Computed values

Compound	Symmetry	Case	Method	Remark	Result	lab value
Ca2NI	P63/mmc, hexagonal	neutral missing Ca atom, 32 atoms/cell	r²SCAN	-	net spin moment of the cell 2 μB; largest spin moment on one atom 0.589 μB	-
delta-AuSn	-	Y on the Au site, on 1 of 16 sublattice sites	HSE06	doubtful: it includes the strain energy of another functional's geometry	substitution energy -0.17 eV	-
Pd2AuAgSn4	P-3m1, trigonal	(10-10) facet, 10.8 Å thick	PBEsol	-	density of states within about 0.2 eV of the Fermi level 0.475 states/eV per atom	-
Ga2AlSb3	P63mc, hexagonal	neutral missing Sb atom (next to 3 Al and 1 Ga), 36 atoms/cell	r²SCAN	doubtful	net spin moment of the cell 1 μB	-
Nb3WV2C6	Pm, monoclinic	neutral missing C atom (site 5 of 6), 24 atoms/cell	r²SCAN	-	mean outward shift of the defect site's first shell of neighbours 0.069 Å; largest shift of a host atom 0.245 Å	-
sylvite (KCl)	-	-	PBEsol	-	shear modulus (Hill average) 10.20 GPa; Young's modulus (Hill average) 25.99 GPa; elastic constant C11 45.23 GPa; elastic constant C12 6.17 GPa; elastic constant C44 6.40 GPa; Poisson's ratio (Hill average) 0.274	shear modulus = 9.46 GPa (rock salt, single crystal, 298 K, Hill average of single-crystal elastic constants, ultrasonic pulse), Young's modulus = 24 GPa (single crystal, 298 K, forged), C11 = 39.8 GPa (rock-salt, single crystal, 293 K), C12 = 6.6 GPa (single crystal, 300 K, adiabatic), C44 = 6.29 GPa (rocksalt), Poisson's ratio = 0.259 (298.15 K)
Ba2CaRuFe2O9	P-3m1, trigonal	-	OFR2	-	density of states within about 0.4 eV of the Fermi level 0.372 states/eV per atom; spin polarisation near the Fermi level 20.91 %; largest spin moment on one atom 3.117 μB	-
Mg2C	Fm-3m	Rh substituting for Mg, 2.5% Rh	PBEsol+DMFT	doubtful: the cell's symmetry or starting geometry may have kept it from a lower structure	largest lasting moment of a d shell in the paramagnet 0.517 μB; largest instantaneous moment of a d shell 1.144 μB	-
orthorhombic LiInS2	-	(100) facet, 13.8 Å thick	MVS	-	calculated band gap 2.66 eV	bulk LiInS2 (Pna21): band gap = 3.6 eV
ordered Cd0.5Zn0.5S	P-4m2, tetragonal	(100) facet, 17.7 Å thick	HSE06	-	surface energy 0.42 J/m2	-
K3N	P63/mcm, hexagonal	P on the N site, 25% P substitution	r²SCAN	-	density of states within about 0.4 eV of the Fermi level 0.771 states/eV per atom	-
UNCl	P4/nmm, tetragonal	(100) facet, 3.8 Å thick	HSE06	-	ionization potential 5.35 eV	-
KNa2Au3P2	R-3m	-	r²SCAN	-	volume 23.5 Å³/atom	-
Sc3SiSe	-	slab model of the (100) surface, roughly 15 angstroms thick, using the ordered phase's crystallographic axes, outermost scandium atoms replaced by iron	PBEsol	-	work function 4.50 eV	-
Pt5Zn	P4/mmm, tetragonal	(101) facet, 10.7 Å thick	r²SCAN	-	mean distance to the nearest neighbour 2.627 Å; distance between the film's outermost nuclei 9.573 Å; shortest distance between two atoms 2.556 Å	-
YTi2Rh2	I4/mmm, tetragonal	(100) facet, 8.4 Å thick	PET-OMAD-S (machine-learned potential)	-	surface energy 1.65 J/m2	-